Simulation summary

Y4AsP2Se (space group P2/m) (+0.75% biaxial strain in the (001) plane) was studied in DFT (r2SCAN) (remark: without LO-TO splitting), where its highest optical phonon frequency at Γ equals 302 cm^-1.
Within hybrid DFT (HSE06), Ge5Si (space group I-4m2, No. 119) (under biaxial strain of -0.8% in the (001) plane) is found to have a (001) out-of-plane strain of 0.573 %.
SiTe2 (space group Ibam, No. 72) (under biaxial strain of +1.5% in the (001) plane) was studied in rVV10, where its cell volume per atom equals 36 A^3/atom.
KSnS3 (space group P-1, No. 2) was studied in r2SCAN+D3(BJ)-ATM, where its cell volume per atom equals 27 A^3/atom.
Within HSE06+D3(BJ), YBiO2I2 (space group P4mm, No. 99) (remark: without LO-TO splitting) is found to have a highest optical phonon frequency at Γ of 490 cm^-1.
Within hybrid DFT (HSE06), Ca3ZnAl3In2 (space group P-62m, No. 189) is found to have a density of states N(E) averaged over approximately E_F ± 0.2 eV of 0.310 states/eV per atom.
In experiments on AgBaAs (P63/mmc), the volume is 27.32 Å³/atom (diffraction). AgBaAs (space group P-6m2, No. 187) was studied in DFT (LDA), where its cell volume per atom equals 26 A^3/atom.
Ta2Ti3CN4 (space group P3m1, No. 156) was studied in DFT-PBEsol, where its formation energy per atom equals -1.2 eV per atom.
Within hybrid DFT (HSE06), MnCoNiMg (space group F-43m) (remark: doubtful; without LO-TO splitting) is found to have a highest optical phonon frequency at Γ of 300 cm^-1.
Within MACE-MPA-0 (machine-learned potential), Ba2As (space group I4/mmm) (+1.5% biaxial strain in the (100) plane) is found to have a total energy per atom referenced to zero strain of 3.198 meV per atom and an average of the two in-plane principal stresses (tension taken as positive) of 0.862 GPa.
Measurements on BaSi2 (Pnma) find a = 8.92, b = 6.75, c = 11.57 Å (diffraction, on the paper's own axes). Measurements on unstrained BaSi2 (orthorhombic BaSi2 type, Pnma) find a density of 3.54 g/cm³. Within DFT (r2SCAN), orthorhombic BaSi2 (space group Pnma, No. 62) (+1.5% uniaxial strain parallel to [001]) is found to have a lattice parameter along the a axis of 8.996 Å, a b lattice parameter of 6.734 Å, a lattice parameter c of 11.77 Å, a ρ of 3.604 g cm⁻³, a mean nearest-neighbour (NN) spacing of 2.734 Å and a min. Si–1NN distance of 2.388 Å.
Within DFT-PBEsol, cubic antiperovskite Ca3GeO (space group Pm-3m, No. 221) (-0.75% uniaxial strain parallel to [001]) (remark: without LO-TO splitting) is found to have a highest optical phonon frequency at Γ of 361 cm^-1.
Y2MnRe3Al4C2 (space group Fmmm, No. 69) was studied in r2SCAN+rVV10, where its cell volume per atom equals 16 A^3/atom.
Within DFT-PBEsol, ordered ZnSe0.6S0.2Te0.2 (space group Cm, No. 8) (under biaxial strain of +2% in the (001) plane) is found to have a total energy per atom referenced to zero strain of 4.655 meV per atom and an average of the two in-plane principal stresses (tension taken as positive) of 1.613 GPa.
BaRh2AsP (space group I4mm, No. 107) was studied in DFT-PBEsol, where its density of states N(E) averaged over approximately E_F ± 0.2 eV equals 0.619 states/eV per atom, its G_VRH equals 48.65 GPa, its VRH Young's modulus equals 123.8 GPa, its elastic constant C11 equals 174.1 GPa, its elastic constant C12 equals 70.84 GPa and its elastic constant C13 equals 60.27 GPa.
ordered SrGe2Sb1.5As0.5 (space group Cm, No. 8) was studied in hybrid DFT (HSE06), where its conduction-band effective mass equals 0.15 m_e.